CrNiPO5 (No. 15); PBE+U; unit cell dimension a: 7.601 Å; lattice constant b: 7.618 Å; unit-cell edge length c: 7.191 Å; β (conventional cell): 121.6 degrees
BaSi6N8 (Imm2); r2SCAN meta-GGA; unit cell dimension a: 7.935 Å; lattice constant b: 9.353 Å; unit-cell edge length c: 4.840 Å; mass per unit volume: 3.864 g/cc; average nearest-neighbor distance ⟨d_NN⟩: 1.783 Å; shortest Si–neighbor distance in the first coordination shell: 1.667 Å [observed: a = 7.932, b = 9.344, c = 4.836 Å (powder X-ray diffraction, on the paper's own axes)]
Cu2SSe (P3m1), at 10 GPa; GGA-PBE; unit cell dimension a: 3.755 Å; unit-cell edge length c: 16.47 Å; mass per unit volume: 5.898 g/cc; average nearest-neighbor distance ⟨d_NN⟩: 2.233 Å; shortest Cu–neighbor distance in the first coordination shell: 2.198 Å; first-shell Cu bond distance (max.): 2.323 Å
ordered In0.6Al0.4As0.4Sb0.6 (No. 44); GGA-PBE; unit cell dimension a: 4.437 Å; lattice constant b: 4.458 Å; unit-cell edge length c: 31.44 Å; mass per unit volume: 4.879 g/cc; average nearest-neighbor distance ⟨d_NN⟩: 2.686 Å; shortest As–neighbor distance in the first coordination shell: 2.567 Å
tetragonal barium peroxide (No. 139); GGA-PBEsol; unit cell dimension a: 3.790 Å; mass per unit volume: 5.755 g/cc; average nearest-neighbor distance ⟨d_NN⟩: 1.873 Å [observed: a = 3.816, c = 6.851 Å (C11, tetragonal), density = 5.43 g/cm³ (tetragonal)]
MnS (R-3m), -0.8% biaxial strain in the (0001) plane; GGA-PBEsol; unit cell dimension a: 3.544 Å; unit-cell edge length c: 8.717 Å; mass per unit volume: 4.571 g/cc; average nearest-neighbor distance ⟨d_NN⟩: 2.509 Å; shortest Mn–neighbor distance in the first coordination shell: 2.509 Å; first-shell Mn bond distance (max.): 2.509 Å [observed: unstrained MnS (halite type, Fm-3m): density = 4.07 g/cm³]
Na2InCrO4 (C2/m); GGA-PBE; unit cell dimension a: 11.01 Å; lattice constant b: 3.152 Å; unit-cell edge length c: 5.487 Å; mass per unit volume: 4.891 g/cc; average nearest-neighbor distance ⟨d_NN⟩: 2.157 Å; β (conventional cell): 99.29 degrees
CdZn4Se5 (R3m), -0.5% biaxial strain in the (0001) plane; GGA-PBEsol; unit cell dimension a: 4.021 Å; unit-cell edge length c: 50.02 Å; mass per unit volume: 5.468 g/cc; average nearest-neighbor distance ⟨d_NN⟩: 2.453 Å; shortest Se–neighbor distance in the first coordination shell: 2.431 Å; first-shell Se bond distance (max.): 2.618 Å